First-principles data

## monoclinic NaO$_3$Sb (No. 12)
DFT-r2SCAN results
volume: 16.0 Å³ per atom
experiment: NaO3Sb (R-3): volume = 12.92 Å³/atom (diffraction)

## orthorhombic F$_8$H$_2$Mo (No. 36)
r2SCAN+rVV10 results
shear modulus: 10 GPa
Young's modulus: 25 GPa

## trigonal BiLi$_2$Mg$_3$SbTe (No. 156)
GLLB-SC results
theoretical excess of the least direct gap over the band gap in GLLB-SC: 0.17 eV

## trigonal Bi$_2$HfPdSe$_6$ (No. 143)
r2SCAN+rVV10 results
volume: 26.8 Å³ per atom